Computed values

ClMoS (#216)
functional: r2SCAN+rVV10
calculated least direct gap: 1.11 eV

Ga2O4Sr (#62)
functional: HSE06 hybrid DFT
calculated least direct gap: 4.64 eV
calculated band gap with spin-orbit coupling: 4.64 eV
experiment: Ga2O4Sr (phase not stated): optical gap = 4.7 eV (optical absorption)

CdCrO4 (#88)
functional: HSE06 hybrid DFT
calculated least direct gap: 2.88 eV
calculated band gap with spin-orbit coupling: 2.66 eV

GeMgO6Te (#149)
functional: HSE06 hybrid DFT
calculated least direct gap: 4.81 eV

Ge2N3Na (#36)
functional: HSE06 hybrid DFT
calculated least direct gap: 4.13 eV
calculated band gap with spin-orbit coupling: 4.01 eV

BiCuO2 (P21/m)
functional: HSE06 hybrid DFT
calculated least direct gap: 2.18 eV
calculated band gap with spin-orbit coupling: 1.72 eV

O5UW (#17)
functional: HSE06 hybrid DFT
calculated least direct gap: 0.48 eV

Ag2O3 (#43)
functional: r2SCANh
calculated least direct gap: 1.73 eV
density: 7.05 g/cm³
energy above competing phases: 163 meV/atom
experiment: density = 7.084 g/cm³

aluminate sodalite Al6Ca4O12S
functional: HSE06 hybrid DFT
calculated least direct gap: 4.96 eV

CuAu-ordered CuInSe2
functional: HSE06 hybrid DFT
calculated least direct gap: 0.68 eV
calculated band gap with spin-orbit coupling: 0.60 eV
experiment: CuInSe2 (chalcopyrite, I-42d): band gap = 1.02 eV (approximate), band gap = 1.01 eV (300 K)

Bi2S4Sn (#166)
functional: HSE06 hybrid DFT
calculated least direct gap: 1.12 eV

F9K2Nb3 (#12)
functional: HSE06 hybrid DFT
calculated least direct gap: 2.23 eV

Ag2HgSe3SnTe (#8)
functional: HSE06 hybrid DFT
calculated least direct gap: 0.28 eV
calculated band gap with spin-orbit coupling: 0.22 eV

ZnSiAsP (Cc)
functional: HSE06 hybrid DFT
calculated least direct gap: 1.81 eV

Se3Ti (#11)
functional: r2SCAN+rVV10
calculated least direct gap: 0.24 eV

Al2MgTe4 (#82)
functional: HSE06 hybrid DFT
calculated least direct gap: 2.99 eV
calculated band gap with spin-orbit coupling: 2.66 eV

AsCu3S4 (#31)
functional: HSE06 hybrid DFT
calculated least direct gap: 1.29 eV
calculated band gap with spin-orbit coupling: 1.29 eV
density: 4.43 g/cm³
energy above competing phases: -34 meV/atom
experiment: smallest direct gap = 1.44 eV (optical and photocurrent spectra), band gap = 1.24 eV, density = 4.5 g/cm³ (enargite, specific gravity)

IrO12Y6 (#148)
functional: HSE06 hybrid DFT
calculated least direct gap: 2.21 eV

Au2O7Se2 (#32)
functional: HSE06 hybrid DFT
calculated least direct gap: 3.00 eV
calculated band gap with spin-orbit coupling: 3.04 eV

GeIO6Rb (#149)
functional: HSE06 hybrid DFT
calculated least direct gap: 4.86 eV
calculated band gap with spin-orbit coupling: 4.75 eV
density: 4.47 g/cm³
energy above competing phases: 16 meV/atom

zincblende CdTe
functional: HSE06 hybrid DFT
calculated least direct gap: 1.56 eV
experiment: band gap = 1.44 eV (298 K)

Ge2KLuO6 (#15)
functional: HSE06 hybrid DFT
calculated least direct gap: 5.37 eV
calculated band gap with spin-orbit coupling: 5.36 eV

Cr3Li4O16Ti3V2 (#1)
functional: HSE06 hybrid DFT
calculated least direct gap: 1.66 eV

BeS5Zn4 (#82)
functional: r2SCAN meta-GGA
calculated least direct gap: 3.23 eV

As2TeSe2 (P21/c)
functional: HSE06 hybrid DFT
calculated least direct gap: 2.08 eV
calculated band gap with spin-orbit coupling: 1.85 eV
experiment: As2TeSe2 (amorphous): optical gap = 1.0 eV (298 K, glass; edge at 15% transmission, 0.178 cm thick (absorption about 8 cm-1), optical transmission)

Ca3GeSi2O9 (P-1)
functional: HSE06 hybrid DFT
calculated least direct gap: 6.41 eV

Se4Sn3Sr (#166)
functional: HSE06 hybrid DFT
calculated least direct gap: 0.46 eV
calculated band gap with spin-orbit coupling: 0.40 eV

AlGaO4Zn (#63)
functional: HSE06 hybrid DFT
calculated least direct gap: 4.11 eV
calculated band gap with spin-orbit coupling: 4.09 eV

Cl6Mg (#12)
functional: HSE06 hybrid DFT
calculated least direct gap: 3.41 eV

AsGaInP (#25)
functional: HSE06 hybrid DFT
calculated least direct gap: 1.15 eV

α-Bi2Te3
functional: r2SCAN+rVV10
calculated least direct gap: 0.69 eV
experiment: smallest direct gap = 0.18 eV

BBaBiS4 (#12)
functional: HSE06 hybrid DFT
calculated least direct gap: 2.82 eV
calculated band gap with spin-orbit coupling: 2.31 eV
experiment: band gap = 2.34 eV (experimental value quoted from Geng et al.)